First-principles data

1. Cs3Na3As2 in R-3m: DFT (r2SCAN) cell volume per atom 40.8 Å³ per atom
2. cotunnite-type CaH₂: hybrid DFT (HSE06) cell volume per atom 11.9 Å³ per atom [measured: volume = 12.25 Å³/atom (150 K, diffraction)]
3. Sc10HfZrAg8 in I4/mmm: PET-MAD-S 1.6 (machine-learned potential) cell volume per atom 20.8 Å³ per atom
4. Cs4Mg2Cd2Sb3As in Fmm2: PET-OMat-S (machine-learned potential) cell volume per atom 36.6 Å³ per atom